[DFT (PBEsol)] InBr3 (C2/m, no. 12): formation energy from the elements = -0.83 eV atom⁻¹ [experimental value: formation enthalpy -428.9 kJ/mol (298.15 K)]
[revPBE] C14 HfAl2: formation energy from the elements = -0.44 eV atom⁻¹
[revPBE+D3] orthorhombic PtSi: formation energy from the elements = -0.75 eV atom⁻¹ [experimental value: formation enthalpy -120 kJ/mol (298.15 K)]
[BEEF-vdW, with its ensemble's spread] NaCl-type ThS: formation energy from the elements = -1.83 eV atom⁻¹ [experimental value: formation enthalpy -399.6 kJ/mol, or -2.071 eV/atom (cubic, 298 K)]
[r²SCAN+rVV10] La2Ti2O7 (P21): formation energy from the elements = -3.70 eV atom⁻¹
[RPBE] Mg3(BO3)2 (Pnnm): formation energy from the elements = -2.49 eV atom⁻¹
[DFT (PBE)] cubic ZnTe: formation energy from the elements = -0.47 eV atom⁻¹ [experimental value: formation enthalpy -119.2 kJ/mol, or -0.6177 eV/atom (zincblende, 298 K)]
[HSE06+D3] BaNd2Ti3O10 (P2_1/m, no. 11) (remark: it relaxed far from the starting structure): formation energy from the elements = -3.45 eV atom⁻¹
[r²SCAN+D3] PrB6 (Pm-3m, no. 221): formation energy from the elements = -0.56 eV atom⁻¹
[B3LYP] chalcopyrite AgAlTe2: formation energy from the elements = -0.61 eV atom⁻¹
[r2SCAN meta-GGA] Cs2AgSbCl6 double perovskite (Fm-3m, no. 225): formation energy from the elements = -1.52 eV atom⁻¹
[r²SCANh] B1 ScN: formation energy from the elements = -2.21 eV atom⁻¹ [experimental value: formation enthalpy -284.5 kJ/mol (single crystal, 298 K)]
[B3LYP] K3Ta2AsSe11 (Cc, no. 9) (remark: it relaxed far from the starting structure): formation energy from the elements = -0.85 eV atom⁻¹
[vdW-DF3-opt2] CsBa2SnS4Cl (P2_1/c, no. 14): formation energy from the elements = -1.70 eV atom⁻¹
[MS2] BaPd(IO3)4 (P1, no. 1): formation energy from the elements = -0.77 eV atom⁻¹
[DFT (PBE)] cubic BaF2 (Fm-3m): formation energy from the elements = -3.89 eV atom⁻¹ [experimental value: formation enthalpy -1200 kJ/mol, or -4.146 eV/atom (298 K)]
[DFT (PBEsol)] Na2MoO4 (Fd-3m): formation energy from the elements = -2.09 eV atom⁻¹ [experimental value: formation enthalpy -1468.1 kJ/mol (298 K)]
[PBE+D3] FeB-type MnB: formation energy from the elements = -0.55 eV atom⁻¹ [experimental value: formation enthalpy -75.31 kJ/mol (298 K)]
[PET-MAD (a learned potential that was trained on r²SCAN), at its own relaxed structure and not DFT's] rock-salt RbI (Fm-3m, no. 225): formation energy from the elements = -1.74 eV atom⁻¹ [experimental value: formation enthalpy -328.4 kJ/mol (298 K)]
[vdW-DF-cx] ilmenite CoTiO3: formation energy from the elements = -2.19 eV atom⁻¹ [experimental value: formation enthalpy -1208 kJ/mol (298 K, Kubaschewski's thermochemical tables)]
[r²SCAN+D3] SrB6 (Pm-3m, no. 221): formation energy from the elements = -0.54 eV atom⁻¹ [experimental value: formation enthalpy -50.4 kcal/mol (298 K)]
[revPBE] 1T-PtS2 (P-3m1) (remark: it relaxed far from the starting structure): formation energy from the elements = -0.33 eV atom⁻¹ [experimental value: formation enthalpy -108.8 kJ/mol]
[revPBE+D3] In2Te3 (Imm2): formation energy from the elements = -0.22 eV atom⁻¹ [experimental value: In2Te3 (cubic, F-43m): formation enthalpy -191.6 kJ/mol (298 K)]
[DFT (PBE)] monoclinic NaSbS2 (C2/c, no. 15): formation energy from the elements = -0.69 eV atom⁻¹